Simulation summary

- HfPt2Ge2 (I4/mmm): DFT-r2SCAN crystal density 13.72 g/cm3, nearest-neighbor distance averaged over all atoms 2.550 Å, unit cell dimension a 4.168 Å, cell parameter along the c axis 9.943 Å, Pt-site bond length averaged over the 4 nearest neighbours 2.470 Å
- MoNiMn2O6 (R3): DFT-PBEsol crystal density 6.169 g/cm3, nearest-neighbor distance averaged over all atoms 1.936 Å, unit cell dimension a 4.851 Å, cell parameter along the c axis 14.29 Å, Ni-site bond length averaged over the 6 nearest neighbours 2.031 Å
- MoHfWO6 (P1): DFT-PBEsol (remark: not the ground state) crystal density 5.569 g/cm3, nearest-neighbor distance averaged over all atoms 1.848 Å, unit cell dimension a 4.982 Å, Mo-site bond length averaged over the 4 nearest neighbours 1.832 Å
- ordered Hf0.2Ti0.8Se2 (P-3m1): r²SCAN+rVV10 crystal density 5.659 g/cm3, nearest-neighbor distance averaged over all atoms 2.575 Å, unit cell dimension a 3.589 Å, cell parameter along the c axis 30.50 Å, Ti-site bond length averaged over the 6 nearest neighbours 2.561 Å
- BeHg4S4Te (Imm2): DFT-r2SCAN crystal density 7.097 g/cm3, nearest-neighbor distance averaged over all atoms 2.490 Å, unit cell dimension a 4.063 Å, length of lattice vector b 4.070 Å, cell parameter along the c axis 30.20 Å, Be-site bond length averaged over the 4 nearest neighbours 2.250 Å
- Al2SrTe4 (I422): DFT-r2SCAN crystal density 4.568 g/cm3, nearest-neighbor distance averaged over all atoms 2.763 Å, unit cell dimension a 8.400 Å, cell parameter along the c axis 6.717 Å, Sr-site bond length averaged over the 8 nearest neighbours 3.539 Å
- ScPt2Cu (I4/mmm): DFT-r2SCAN crystal density 13.59 g/cm3, nearest-neighbor distance averaged over all atoms 2.754 Å, unit cell dimension a 4.027 Å, cell parameter along the c axis 7.517 Å, Cu-site bond length averaged over the 12 nearest neighbours 2.785 Å
- AuBa2Si (R3m): DFT-r2SCAN crystal density 5.235 g/cm3, nearest-neighbor distance averaged over all atoms 3.001 Å, unit cell dimension a 4.533 Å, cell parameter along the c axis 26.72 Å, Au-site bond length averaged over the 3 nearest neighbours 2.617 Å
- ZrWSiGe (Pmm2): DFT-r2SCAN crystal density 9.140 g/cm3, nearest-neighbor distance averaged over all atoms 2.605 Å, unit cell dimension a 3.315 Å, length of lattice vector b 7.851 Å, cell parameter along the c axis 5.246 Å, Zr-site bond length averaged over the 12 nearest neighbours 2.951 Å
- Pt2HfSr (P4/mmm): DFT-r2SCAN crystal density 12.73 g/cm3, nearest-neighbor distance averaged over all atoms 2.925 Å, unit cell dimension a 3.382 Å, cell parameter along the c axis 7.484 Å, Pt-site bond length averaged over the 5 nearest neighbours 2.816 Å
- Ba2SbAsO7 (Imma): DFT-r2SCAN crystal density 6.346 g/cm3, nearest-neighbor distance averaged over all atoms 2.020 Å, unit cell dimension a 7.546 Å, length of lattice vector b 10.37 Å, cell parameter along the c axis 7.803 Å, average distance between Sb and its 6 nearest neighbours 2.026 Å
- Pt3Ti (I4/mmm): DFT-r2SCAN crystal density 17.39 g/cm3, nearest-neighbor distance averaged over all atoms 2.757 Å, unit cell dimension a 3.900 Å, cell parameter along the c axis 7.952 Å, Pt-site bond length averaged over the 12 nearest neighbours 2.776 Å
- LaRhGe3 (I4mm): DFT-r2SCAN crystal density 7.690 g/cm3, nearest-neighbor distance averaged over all atoms 2.591 Å, unit cell dimension a 4.440 Å, cell parameter along the c axis 10.07 Å, average Ge-site bond length (first coordination sphere) 2.621 Å; vs experiment: a = 4.419, c = 10.049 Å (body-centred tetragonal, non-centrosymmetric, 300 K, powder XRD)
- TaCo2P2 (P-3m1): DFT-r2SCAN crystal density 9.246 g/cm3, nearest-neighbor distance averaged over all atoms 2.230 Å, unit cell dimension a 3.586 Å, cell parameter along the c axis 5.818 Å, Ta-site bond length averaged over the 6 nearest neighbours 2.578 Å
- CuNCO (Cmcm): r²SCAN+D3(BJ) crystal density 3.475 g/cm3, nearest-neighbor distance averaged over all atoms 1.379 Å, length of lattice vector b 9.948 Å, cell parameter along the c axis 4.972 Å, Cu-site bond length averaged over the 2 nearest neighbours 1.926 Å
- SrO (P63/mmc): DFT-r2SCAN crystal density 5.087 g/cm3, nearest-neighbor distance averaged over all atoms 2.570 Å, unit cell dimension a 3.547 Å, cell parameter along the c axis 6.209 Å, Sr-site bond length averaged over the 6 nearest neighbours 2.570 Å; vs experiment: SrO (rock-salt, Fm-3m): density 5.1 g/cm³
- Ge9Sn5 (R3m): DFT-r2SCAN crystal density 5.455 g/cm3, nearest-neighbor distance averaged over all atoms 2.554 Å, unit cell dimension a 4.248 Å, cell parameter along the c axis 72.86 Å, Sn-site bond length averaged over the 4 nearest neighbours 2.647 Å
- ordered HgBr0.25Cl1.25I0.5 (Fmm2): r²SCAN+D3(BJ) crystal density 5.856 g/cm3, nearest-neighbor distance averaged over all atoms 2.594 Å, unit cell dimension a 8.634 Å, length of lattice vector b 8.809 Å, cell parameter along the c axis 19.59 Å, average distance between Br and its 2 nearest neighbours 2.621 Å
- CaBa2S3 (Immm): DFT-r2SCAN crystal density 3.815 g/cm3, nearest-neighbor distance averaged over all atoms 3.017 Å, unit cell dimension a 4.343 Å, length of lattice vector b 6.251 Å, cell parameter along the c axis 13.18 Å, Ca-site bond length averaged over the 6 nearest neighbours 2.998 Å
- ordered SrZnInAl1.5Ga0.5 (C2): DFT-r2SCAN crystal density 5.059 g/cm3, nearest-neighbor distance averaged over all atoms 2.771 Å, unit cell dimension a 6.249 Å, length of lattice vector b 11.54 Å, cell parameter along the c axis 6.245 Å, lattice angle β of the conventional cell 90.44 °
- GaLa3C (Pm-3m): DFT-PBEsol crystal density 6.227 g/cm3, nearest-neighbor distance averaged over all atoms 2.763 Å, unit cell dimension a 5.103 Å, La-site bond length averaged over the 2 nearest neighbours 2.552 Å
- Rb2Ba2AsSb (P4mm): DFT-HSE06 crystal density 3.708 g/cm3, nearest-neighbor distance averaged over all atoms 3.386 Å, unit cell dimension a 5.837 Å, cell parameter along the c axis 8.442 Å, Ba-site bond length averaged over the 4 nearest neighbours 3.374 Å
- MgBaN12 (F222): DFT-r2SCAN crystal density 2.781 g/cm3, nearest-neighbor distance averaged over all atoms 1.377 Å, unit cell dimension a 5.704 Å, length of lattice vector b 11.48 Å, cell parameter along the c axis 12.02 Å, average distance between Ba and its 8 nearest neighbours 2.834 Å
- TlCdFI2 (P21/m): rVV10 crystal density 6.258 g/cm3, nearest-neighbor distance averaged over all atoms 2.626 Å, unit cell dimension a 8.154 Å, length of lattice vector b 4.359 Å, cell parameter along the c axis 9.167 Å, lattice angle β of the conventional cell 106.2 °
- LaSc2AlN4 (R3m): DFT-r2SCAN crystal density 5.334 g/cm3, nearest-neighbor distance averaged over all atoms 2.257 Å, unit cell dimension a 3.239 Å, cell parameter along the c axis 32.06 Å, La-site bond length averaged over the 6 nearest neighbours 2.507 Å
- Au3Li2CsBr6 (C2/m): DFT-r2SCAN crystal density 5.035 g/cm3, unit cell dimension a 7.721 Å, length of lattice vector b 13.26 Å, lattice angle β of the conventional cell 104.8 °, Li-site bond length averaged over the 6 nearest neighbours 2.771 Å
- matlockite-type BaFBr (P4/nmm): DFT-r2SCAN crystal density 5.144 g/cm3, nearest-neighbor distance averaged over all atoms 2.917 Å, unit cell dimension a 4.522 Å, cell parameter along the c axis 7.457 Å, Ba-site bond length averaged over the 4 nearest neighbours 2.670 Å; vs experiment: density 4.96 g/cm³ (tetragonal), a = 4.508, c = 7.441 Å (diffraction)
- Al3GaNAs3 (P3m1): DFT-r2SCAN crystal density 4.160 g/cm3, nearest-neighbor distance averaged over all atoms 2.235 Å, unit cell dimension a 3.802 Å, cell parameter along the c axis 12.42 Å, N-site bond length averaged over the 4 nearest neighbours 2.143 Å
- NbB4 (P63/mmc): DFT-r2SCAN crystal density 5.144 g/cm3, nearest-neighbor distance averaged over all atoms 1.837 Å, unit cell dimension a 2.980 Å, cell parameter along the c axis 11.43 Å, Nb-site bond length averaged over the 8 nearest neighbours 2.378 Å
- AlMo (Pmma): DFT-r2SCAN crystal density 6.736 g/cm3, nearest-neighbor distance averaged over all atoms 2.702 Å, unit cell dimension a 4.534 Å, length of lattice vector b 2.717 Å, cell parameter along the c axis 4.920 Å, Al-site bond length averaged over the 12 nearest neighbours 2.782 Å
- Cu4Ni2PtRh (Fmm2): DFT-r2SCAN crystal density 11.44 g/cm3, nearest-neighbor distance averaged over all atoms 2.527 Å, unit cell dimension a 5.276 Å, length of lattice vector b 7.100 Å, cell parameter along the c axis 10.38 Å, average distance between Pt and its 12 nearest neighbours 2.596 Å
- AlGa5Sb6 (R3): DFT-r2SCAN crystal density 5.291 g/cm3, nearest-neighbor distance averaged over all atoms 2.654 Å, unit cell dimension a 7.494 Å, cell parameter along the c axis 21.41 Å, Ga-site bond length averaged over the 4 nearest neighbours 2.657 Å